* tetragonal SrAg5In (I-4m2, no. 119): r2SCAN meta-GGA lattice constant a 7.270 Å, lattice constant c 5.558 Å, mass density 8.386 g/cm^3, average nearest-neighbor distance ⟨dNN⟩ 2.840 Å
* AgGaSe2O8 (C2/m): r2SCAN meta-GGA lattice constant a 8.142 Å, unit-cell parameter b 5.402 Å, lattice constant c 7.268 Å, mass density 4.821 g/cm^3, average nearest-neighbor distance ⟨dNN⟩ 1.732 Å, lattice parameter β (conventional cell) 92.49 deg
* InTaO4 (Cmmm): HSE06 hybrid DFT lattice constant a 6.747 Å, unit-cell parameter b 6.998 Å, lattice constant c 3.140 Å, mass density 8.059 g/cm^3, average nearest-neighbor distance ⟨dNN⟩ 2.001 Å, shortest center-to-vertex distance in the In coordination polyhedron 2.117 Å
* lonsdaleite Si, -0.5% uniaxial strain along [0001]: r2SCAN meta-GGA lattice constant a 3.832 Å, lattice constant c 6.304 Å, mass density 2.327 g/cm^3, average nearest-neighbor distance ⟨dNN⟩ 2.350 Å, shortest center-to-vertex distance in the Si coordination polyhedron 2.350 Å, distance from silicon to the furthest atom in its first coordination sphere 2.361 Å [expt.: unstrained Si (cubic, Fd-3m): density 2.33 g/cm³ (298 K); unstrained Si (δ, hP4, P63/mmc): a = 3.8, c = 6.28 Å (metastable, decompressed from β-Si)]
* NiTe (R-3m), +2% uniaxial strain along [1-100]: r2SCAN+D3(BJ) lattice constant a 3.866 Å, mass density 7.363 g/cm^3, average nearest-neighbor distance ⟨dNN⟩ 2.472 Å, shortest center-to-vertex distance in the Te coordination polyhedron 2.472 Å, distance from tellurium to the furthest atom in its first coordination sphere 2.506 Å, average lateral strain -0.628 % [expt.: unstrained NiTe (NiAs type, P63/mmc): density 8.5 g/cm³ (X-ray density, X-ray powder diffraction)]
* rhombohedral LaAuO2 (R-3m, no. 166), +1% biaxial strain in the (0001) plane: HSE06 hybrid DFT lattice constant a 3.909 Å, lattice constant c 17.75 Å, mass density 7.799 g/cm^3, average nearest-neighbor distance ⟨dNN⟩ 2.113 Å, shortest center-to-vertex distance in the Au coordination polyhedron 1.999 Å, distance from gold to the furthest atom in its first coordination sphere 1.999 Å
* tetragonal KAlSiO4 (I-4, no. 82): r2SCAN meta-GGA lattice constant a 5.326 Å, lattice constant c 7.598 Å, mass density 2.437 g/cm^3, average nearest-neighbor distance ⟨dNN⟩ 1.804 Å [expt.: KAlSiO4 (kalsilite, P63): density 2.6 g/cm³]
* InAl2P2Sb (Cm), -1.2% uniaxial strain along [100]: r2SCAN meta-GGA lattice constant a 13.43 Å, unit-cell parameter b 4.136 Å, lattice constant c 5.858 Å, mass density 3.959 g/cm^3, average nearest-neighbor distance ⟨dNN⟩ 2.436 Å, shortest center-to-vertex distance in the Sb coordination polyhedron 2.623 Å
* tetragonal TaAs (I4_1md, no. 109): r2SCAN meta-GGA lattice constant a 3.444 Å, lattice constant c 11.73 Å, mass density 12.22 g/cm^3, average nearest-neighbor distance ⟨dNN⟩ 2.612 Å, average distance from Ta to its 6 nearest neighbors 2.618 Å [expt.: a = 3.431, c = 11.625 Å]
* monoclinic Ba2SrCaTe4 (P2/m, no. 10): r2SCAN meta-GGA lattice constant a 8.330 Å, unit-cell parameter b 4.811 Å, lattice constant c 8.345 Å, mass density 4.807 g/cm^3, average nearest-neighbor distance ⟨dNN⟩ 3.347 Å, lattice parameter β (conventional cell) 109.4 deg
* monoclinic Ca2N2F (C2/c, no. 15): r2SCAN meta-GGA lattice constant a 12.48 Å, unit-cell parameter b 4.069 Å, lattice constant c 6.130 Å, mass density 2.860 g/cm^3, average nearest-neighbor distance ⟨dNN⟩ 1.908 Å, lattice parameter β (conventional cell) 108.5 deg
* orthorhombic NbV2C (Cmcm, no. 63): r2SCAN meta-GGA lattice constant a 3.086 Å, unit-cell parameter b 8.872 Å, lattice constant c 6.919 Å, mass density 7.250 g/cm^3, average nearest-neighbor distance ⟨dNN⟩ 2.246 Å
* trigonal Sn2ZrS3Se3 (P3m1, no. 156), at 2 GPa: r2SCAN+D3(BJ) lattice constant a 3.707 Å, lattice constant c 17.45 Å, mass density 5.289 g/cm^3, average nearest-neighbor distance ⟨dNN⟩ 2.615 Å, mean Sn-site bond distance (CN = 6) 2.624 Å
* D022 VNi3 (I4/mmm), +1.5% biaxial strain in the (001) plane: r2SCAN meta-GGA lattice constant a 3.542 Å, lattice constant c 7.015 Å, mass density 8.566 g/cm^3, average nearest-neighbor distance ⟨dNN⟩ 2.493 Å, shortest center-to-vertex distance in the Ni coordination polyhedron 2.493 Å, distance from nickel to the furthest atom in its first coordination sphere 2.505 Å [expt.: unstrained VNi3 (I4/mmm): a = 3.522, c = 7.184 Å (diffraction)]
* monoclinic Sn2Ge3Se2Te3 (Cm, no. 8): DFT (PBEsol) lattice constant a 13.28 Å, unit-cell parameter b 5.964 Å, lattice constant c 9.433 Å, mass density 6.212 g/cm^3, average nearest-neighbor distance ⟨dNN⟩ 2.754 Å, lattice parameter β (conventional cell) 134.5 deg
* monoclinic TaNbPt2S6Se2 (Cm, no. 8), -1.5% biaxial strain in the (001) plane: rVV10 lattice constant a 11.31 Å, unit-cell parameter b 6.962 Å, lattice constant c 8.249 Å, mass density 7.032 g/cm^3, average nearest-neighbor distance ⟨dNN⟩ 2.454 Å, shortest center-to-vertex distance in the Nb coordination polyhedron 2.382 Å
* L12 TiPt3, at 4 GPa: r2SCAN meta-GGA lattice constant a 3.901 Å, mass density 17.70 g/cm^3, average nearest-neighbor distance ⟨dNN⟩ 2.759 Å, shortest center-to-vertex distance in the Pt coordination polyhedron 2.759 Å, distance from platinum to the furthest atom in its first coordination sphere 2.759 Å, volume strain εV -1.486 % [expt.: TiPt3 (Pm-3m) at ambient pressure: a = 3.916 Å (experimental value quoted from earlier literature)]
* trigonal Ge2As2Te5 (P-3m1, no. 164), -0.75% uniaxial strain along [11-20]: r2SCAN+rVV10 lattice constant a 4.109 Å, lattice constant c 16.91 Å, mass density 6.295 g/cm^3, average nearest-neighbor distance ⟨dNN⟩ 2.879 Å, shortest center-to-vertex distance in the As coordination polyhedron 2.819 Å, distance from arsenic to the furthest atom in its first coordination sphere 3.013 Å [expt.: unstrained Ge2As2Te5 (trigonal, P-3m1): a = 4.084, c = 17.01 Å, density 6.3 g/cm³ (X-ray density)]
* rhombohedral LuCoH6 (R-3m, no. 166), +1.5% biaxial strain in the (0001) plane: r2SCAN meta-GGA lattice constant a 4.263 Å, lattice constant c 10.87 Å, mass density 6.990 g/cm^3, average nearest-neighbor distance ⟨dNN⟩ 1.606 Å, shortest center-to-vertex distance in the Lu coordination polyhedron 2.345 Å, distance from lutetium to the furthest atom in its first coordination sphere 2.345 Å
* trigonal Hf2PtS6 (P-3m1, no. 164), -1% uniaxial strain along [11-20]: HSE06+D3 lattice constant a 3.577 Å, lattice constant c 17.35 Å, mass density 6.469 g/cm^3, average nearest-neighbor distance ⟨dNN⟩ 2.471 Å, shortest center-to-vertex distance in the S coordination polyhedron 2.377 Å, distance from sulfur to the furthest atom in its first coordination sphere 2.527 Å
* SrRuO3 (I4/mcm), -1% biaxial strain in the (110) plane: r2SCAN meta-GGA lattice constant a 5.506 Å, lattice constant c 7.897 Å, mass density 6.569 g/cm^3, average nearest-neighbor distance ⟨dNN⟩ 2.086 Å, shortest center-to-vertex distance in the O coordination polyhedron 1.961 Å, distance from oxygen to the furthest atom in its first coordination sphere 1.991 Å [expt.: unstrained SrRuO3 (orthorhombic, Pnma): density 6.484 g/cm³]
* trigonal InGaP2 (P3m1, no. 156): r2SCAN meta-GGA lattice constant a 4.000 Å, lattice constant c 6.621 Å, mass density 4.461 g/cm^3, average nearest-neighbor distance ⟨dNN⟩ 2.413 Å, shortest center-to-vertex distance in the Ga coordination polyhedron 2.362 Å, distance from gallium to the furthest atom in its first coordination sphere 2.426 Å
* tetragonal MoRh2Zn (P4/mmm, no. 123): r2SCAN meta-GGA lattice constant a 2.808 Å, lattice constant c 7.070 Å, mass density 10.94 g/cm^3, average nearest-neighbor distance ⟨dNN⟩ 2.643 Å
* tetragonal In2SnS (I-42d, no. 122), +1.5% biaxial strain in the (001) plane: r2SCAN meta-GGA lattice constant a 6.328 Å, lattice constant c 12.57 Å, mass density 5.021 g/cm^3, average nearest-neighbor distance ⟨dNN⟩ 2.705 Å, shortest center-to-vertex distance in the S coordination polyhedron 2.676 Å, distance from sulfur to the furthest atom in its first coordination sphere 2.676 Å